crystal & symmetry & system & experiment & theory & remark & result \\
\hline
C₄Cr₂SiTa & P3m1 & under an applied pressure of 4.5 GPa & - & TPSS & - & density of electronic states g(E) within roughly 0.2 eV on either side of the Fermi level 0.291 states/eV per atom; DOS spin polarization near E_F -10.83 %; largest local spin magnetic moment μ_spin 1.885 Bohr magnetons \\
Ba₂Ca₄GeSi₃Sr₂ & I4mm & - & - & DFT (r2SCAN) & - & V/N 32.7 Å3/atom \\
wurtzite boron phosphide & P6₃mc & (11-20) biaxial strain, ε = +2.25% & - & DFT (LDA) & - & strain energy 15.98 meV/atom; mean in-plane stress σ_∥ (positive = tensile) 9.737 GPa \\
ordered Mg₀.₅Zn₀.₅Zr & P4mm & - & - & DFT-PBEsol & - & ΔH_f -0.11 eV/atom \\
WNi2 & Immm & - & - & DFT (r2SCAN) & - & polycrystalline transverse sound velocity 2.832 km/s; Debye temperature from elastic constants 410.9 K \\
CSb₂Sc₂Y₂ & I4/mmm & - & - & DFT (r2SCAN) & - & lattice constant a 4.492 angstrom; cell length c 15.68 angstrom; density ρ 5.493 g/cm^3; average nearest-neighbor distance 2.573 angstrom \\
MoN₂ (molybdenum dinitride) & P6₃/mmc & under an applied pressure of 15 GPa & - & B3LYP & - & computed lowest direct band-gap energy E_dir 2.211 eV \\
TaPt & Cmcm & - & - & BEEF-vdW & without LO-TO splitting & highest phonon wavenumber at q = 0 (without LO–TO splitting) 185 cm-1 \\
rock-salt indium nitride & - & +1% axial strain along [111] at fixed cross-section & InN (F-43m): highest zone-centre phonon 457 cm⁻¹ (film, Raman scattering) & DFT-PBEsol & without LO-TO splitting & highest phonon wavenumber at q = 0 (without LO–TO splitting) 262 cm-1 \\
KRhSe₂ & P-3m1 & - & - & DFT-PBEsol & - & effective mass of electrons 0.33 m_0 \\
Fe4Al3 & I4/mmm & +4.5% uniaxial strain along [001] & - & PET-OMat-S (machine-learned potential) & without LO-TO splitting & highest phonon wavenumber at q = 0 (without LO–TO splitting) 345 cm-1 \\
CoIn & Pm-3m & - & - & hybrid DFT (HSE06) & doubtful & V/N 17.2 Å3/atom \\
CaMg₃Se₄ & Cm & - & - & DFT (r2SCAN) & - & effective mass of electrons 0.24 m_0 \\
B₄Co₄Fe₂NiPt & Amm2 & - & - & PET-OMat-S (machine-learned potential) & - & incompressibility 245 GPa \\
AlCo₂Si₂ & P-3m1 & (10-10) biaxial strain, ε = -0.75% & - & PET-OMat-S (machine-learned potential) & - & V/N 12.3 Å3/atom \\
C₂GaGeV₄ & P-6m2 & - & - & RPA@r2SCAN & - & ΔH_f -0.54 eV/atom \\